PET-MAD-S 1.6 (machine-learned potential) gives Y3Pd2Zn (P-3m1) a shear modulus (Hill average) of 30.17 GPa, a Young's modulus (Hill average) of 79.79 GPa, an elastic constant C11 of 115.4 GPa, an elastic constant C12 of 55.74 GPa, an elastic constant C13 of 53.09 GPa and an elastic constant C33 of 119.3 GPa.
r²SCAN gives a neutral Fe vacancy in MgLa2FeO6 (R-3) (40-atom cell) (remark: doubtful) a density of states within about 0.4 eV of the Fermi level of 0.276 states/eV per atom, a spin polarisation near the Fermi level of 28.52 %, a net spin moment of the cell of 8.001 μB and a largest spin moment on one atom of 2.478 μB.
HSE06 predicts that the Si_Al defect in Pd3Al (P4/mbm) (1 out of 8) has a density of states within about 0.4 eV of the Fermi level of 0.303 states/eV per atom.
HSE06 gives a (100) slab of Rb2PtAs2 (Cmcm) (6.6-Å-thick slab) an ionization potential of 2.03 eV.
HSE06 gives ZrCoNiIn (F-43m) a density of states within about 0.4 eV of the Fermi level of 0.151 states/eV per atom, a spin polarisation near the Fermi level of 79.02 % and a largest spin moment on one atom of 1.802 μB.
HSE06 gives the (110) surface of CaBi (P4/mmm) (13.1 Å film) (remark: doubtful: it includes the strain energy of another functional's geometry) a surface energy of 0.44 J/m².
WC predicts that the (100) surface of La2Mn2O3Se2 (I4/mmm) (8.1 Å film) (remark: not the ground state) has a net magnetic moment of 0.83 μB per atom.
r²SCAN predicts that a (010) film of InAuZrTe3 (about 8 Å thick (on the ordered crystal's own axes)) has a work function of 3.98 eV.
r²SCAN predicts that RhCo4 (R-3m) has a formation energy of 0.03 eV per atom.
HISS gives the Mo_Nb defect in A15 Nb3Rh (1 out of 24) a density of states within about 0.4 eV of the Fermi level of 0.513 states/eV per atom.
HSE06 gives a (001) slab of lanthanum scandate (P21/m) (6.4-Å-thick slab) a calculated smallest direct gap of 4.621 eV. Experimentally, bulk LaScO3 (Pnma) has a band gap of 6.0 eV (onset of optical conductivity).
TPSS predicts that a (010) slab of CsInBr3 (P-1) (7.5-Å-thick slab) has an electron affinity of 2.72 eV.
r²SCAN predicts that TiAu2 (I4/mmm) has a density of states within about 0.4 eV of the Fermi level of 0.509 states/eV per atom, a spin polarisation near the Fermi level of 42.41 % and a largest spin moment on one atom of 0.461 μB.
r2SCAN+SOC predicts that Mg substituting for Li in LiNi2P2 (I4/mmm) (1 in 5) has a density of states within about 0.4 eV of the Fermi level of 0.483 states/eV per atom.
HSE06 gives the Bi_Si defect (site 7 of 7) in Sn8Si7C (P1) (1 out of 14) a density of states within about 0.4 eV of the Fermi level of 0.116 states/eV per atom.
PBEsol gives a neutral K vacancy (6-fold site) in K4MnBr6 (R-3c) (44-atom cell) a net spin moment of the cell of 19 μB and a largest spin moment on one atom of 4.383 μB.
PBEsol gives a (100) slab of Sr2ZnPBi (Cmc21) (8.8-Å-thick slab) a surface energy of 0.66 J/m².
mBEEF gives the Zn_Ni defect in cubic Laves phase ScNi2 (x_Zn = 25%) a density of states within about 0.4 eV of the Fermi level of 0.632 states/eV per atom.
MACE-MPA-0 (machine-learned potential) predicts that BaFeTeO6 (P312) has a volume of 15.9 Å³ per atom.
MACE-MPA-0 (machine-learned potential) gives the neutral Ti_Ga defect in HfTiZnGa (I-4m2) (relative to the pure elements, supercell of 32 atoms) a formation energy of 1.53 eV.
SCAN+rVV10 gives a (110) slab of KPbF2Br (Cmcm) (10.8-Å-thick slab) an electron affinity of 1.40 eV.
N12-SX gives the Ta_W defect in a sheet of Ag2WSe4 (1 out of 4) (remark: doubtful) a net spin moment of the cell of 0.999 μB.
HSE06 gives the (010) surface of LaCrS3 (Pnma) (7.5 Å film) a largest spin moment on one atom of 2.918 μB.
PBEsol predicts that a film with its surfaces parallel to the (110) planes of FeIr4Zn (thickness ≈ 8 Å) (remark: not the ground state) has a density of states within about 0.2 eV of the Fermi level of 1.190 states/eV per atom, a spin polarisation near the Fermi level of -0.49 % and a largest spin moment on one atom of 2.643 μB.